Formula  Symmetry  System  Functional  Remark  Result  experimental value
orthorhombic CsH2I  Pmmn, no. 59  -  DFT (LDA)  -  lowest optical phonon frequency at Γ (imaginary shown as negative) -189.7 1/cm  -
orthorhombic zirconium disilicide (ZrSi2)  Cmcm, no. 63  (100) surface plane, 7.3 Å film  SCAN+rVV10  -  work function φ 4.56 eV  ZrSi2 (Cmcm): work function = 3.9 eV
Rh4CoNi4  I4/mmm  (110) surface, 10.8 Å film  DFT (PBEsol)  -  work function φ 5.11 eV  -
triclinic ordered Ru2Ta1.5Nb0.5C3  P1, no. 1  -  DFT (r2SCAN)  -  density ρ 11.15 g/cm³; avg. NN distance r_NN 2.089 Å; length of lattice vector a 5.380 Å; unit-cell parameter b 6.120 Å; c-axis length 6.123 Å; average distance between Ta and its 5 nearest neighbours 2.219 Å  -
monoclinic ordered AgAlS1.5Se0.5  C2, no. 5  P_S center (site 1 of 2), 1 in 12  r²SCAN+rVV10  -  cell spin magnetic moment 1 μB; highest spin moment of any atom 0.289 μB  -
tetragonal Mo3B2  P4/mbm, no. 127  Mg_Mo center (12-fold site), 1 in 18  DFT (r2SCAN)  -  average DOS within approximately ±0.4 eV of the Fermi level 0.461 states/eV per atom  -
PtInF6  C2/m  sheet, 2 layers  r²SCAN+rVV10  -  cleavage energy 0.31 J/m²  -
monoclinic MgCd2STe2  Cm, no. 8  (010) surface plane, 4.4 Å film  HISS+SOC  -  electron affinity χ 3.05 eV  -
tetragonal Fe3Ni  I4/mmm, no. 139  Cu_Fe center (site 1 of 2), 1 in 27  SOGGA  doubtful: it includes the strain energy of another functional's geometry  substitution energy E_sub -0.06 eV  -
wolframite-type nickel molybdate  P2/c, no. 13  Si_O center (next to 2 Mo and 1 Ni), 1 in 32  r²SCANh  not the ground state; doubtful: the cell isn't fully relaxed  calculated largest spacing between adjacent energy levels near the Fermi level 1.276 eV; cell spin magnetic moment 12 μB; highest spin moment of any atom 1.691 μB  undoped NiMoO4 (P2/c): band gap = 1.7 eV (polycrystal, 295 K, optical reflectance edge)
monoclinic MgIn2  Cm, no. 8  (010) surface plane, 6.7 Å film  WC  doubtful: it includes the strain energy of another functional's geometry  surface energy σ 0.62 J/m²  -
tetragonal RhPdAs  P4/nmm, no. 129  -  DFT (r2SCAN)  -  ΔE_f -0.50 eV atom⁻¹  -
tetragonal rubidium silver bismuth chloride (Rb2AgBiCl6)  I4/m, no. 87  (100) surface plane, 11.0 Å film  r²SCAN+D3(BJ)-ATM  -  surface energy σ 0.29 J/m²  -
Na2TaNbSe3Te  Cm  -  SevenNet-l3i5 (machine-learned potential)  -  ΔE_f -0.86 eV atom⁻¹  -
monoclinic AgAuSnTiTe4  C2, no. 5  -  optB88-vdW  doubtful: it includes the strain energy of another functional's geometry  energy relative to the composition-weighted average of Ag2SnTiTe4 and Au2SnTiTe4 in their Fmm2 forms 0.709 meV atom⁻¹  -
tetragonal YScRhPt  P4mm, no. 99  -  hybrid DFT (HSE06)  doubtful: it includes the strain energy of another functional's geometry  ΔE_f -1.21 eV atom⁻¹  -